Calculated properties

Task: estimate the r2SCAN result for KNaMg2Bi2 (space group P4mm).
Answer: lattice constant a 4.808 Å, lattice constant c 8.186 Å, density 4.639 g/cm³ and mean distance to the nearest neighbour 3.159 Å

Task: estimate the r2SCAN result for hexagonal Ni3In2Bi (space group P-6m2, no. 187).
Answer: lattice constant a 5.315 Å, lattice constant c 4.362 Å, density 9.567 g/cm³ and mean distance to the nearest neighbour 2.640 Å

Q: What does r2SCAN give for cubic CoSb3 (cobalt triantimonide) (space group Im-3, no. 204) (at 0.5 GPa)?
A: The lattice constant a is 9.040 Å, the density is 7.628 g/cm³, the mean distance to the nearest neighbour is 2.523 Å, the shortest distance from Sb to its first shell of neighbours is 2.523 Å, the longest distance from Sb to its first shell of neighbours is 2.523 Å and the change in volume is -0.525 %.
Measurements on CoSb3 (skutterudite, Im-3) at ambient pressure find a = 9.039 Å (298 K) and a density of 7.64 g/cm³ (298 K, X-ray density).

Task: estimate the r2SCAN result for monoclinic ScHfZr3 (space group Cm, no. 8) (biaxial ε_∥ = +2.4%, (001) plane).
Answer: lattice constant a 10.37 Å, lattice constant b 4.617 Å, lattice constant c 7.244 Å, density 6.950 g/cm³, mean distance to the nearest neighbour 3.150 Å and shortest distance from Hf to its first shell of neighbours 3.169 Å

Q: What does PBEsol give for rhombohedral ordered Ge0.75Si0.25 (space group R3m, no. 160)?
A: The lattice constant a is 3.963 Å, the lattice constant c is 19.41 Å, the density is 4.641 g/cm³ and the mean distance to the nearest neighbour is 2.412 Å.

Q: What does PBEsol give for trigonal Ca2GdO3 (space group P-3m1, no. 164) (remark: not the ground state)?
A: The lattice constant a is 3.369 Å, the lattice constant c is 8.365 Å, the density is 5.762 g/cm³ and the mean distance to the nearest neighbour is 2.388 Å.

Q: What does r2SCAN give for D019 MoIr3 (biaxial ε_∥ = -0.75%, (0001) plane)?
A: The lattice constant a is 5.462 Å, the lattice constant c is 4.407 Å, the density is 19.62 g/cm³, the mean distance to the nearest neighbour is 2.709 Å, the shortest distance from Ir to its first shell of neighbours is 2.708 Å and the longest distance from Ir to its first shell of neighbours is 2.737 Å.
In experiments on unstrained MoIr3 (P63/mmc), a = 5.487, c = 4.385 Å (diffraction).

Q: What does r2SCAN give for rhombohedral Ga5N2P3 (space group R3m, no. 160)?
A: The lattice constant a is 3.600 Å, the lattice constant c is 44.19 Å, the density is 4.718 g/cm³ and the mean distance to the nearest neighbour is 2.128 Å.

Q: What does r2SCAN give for trigonal ordered ZnS0.5Se0.5 (space group P3m1, no. 156) (at 1 GPa)?
A: The lattice constant a is 3.883 Å, the lattice constant c is 6.383 Å, the density is 4.818 g/cm³, the mean distance to the nearest neighbour is 2.354 Å, the shortest distance from S to its first shell of neighbours is 2.323 Å and the longest distance from S to its first shell of neighbours is 2.356 Å.

Task: estimate the r2SCAN result for rhombohedral MgLaPdAg (space group R3m, no. 160).
Answer: lattice constant a 4.677 Å, lattice constant c 14.56 Å, density 6.817 g/cm³ and mean distance to the nearest neighbour 2.837 Å

Q: What does r²SCAN+D3(BJ) give for monoclinic HgSbP (space group Cm, no. 8) (+1.6% uniaxial strain parallel to [010])?
A: The lattice constant a is 6.384 Å, the lattice constant b is 3.753 Å, the lattice constant c is 7.348 Å, the density is 6.976 g/cm³, the mean distance to the nearest neighbour is 2.828 Å and the shortest distance from Hg to its first shell of neighbours is 3.350 Å.

Q: What does r2SCAN give for wurtzite-kesterite CZSiS (biaxial ε_∥ = +1.5%, (001) plane)?
A: The lattice constant a is 6.204 Å, the lattice constant b is 6.465 Å, the lattice constant c is 9.566 Å, the density is 3.966 g/cm³, the mean distance to the nearest neighbour is 2.214 Å and the shortest distance from Si to its first shell of neighbours is 2.153 Å.
In the lab, Cu2ZnSiS4 (Pc) shows a = 6.134 Å (synchrotron powder X-ray diffraction, on the paper's own axes). In the lab, unstrained Cu2ZnSiS4 (wurtz-stannite, Pmn21) shows a density of 3.968 g/cm³ (300 K, X-ray).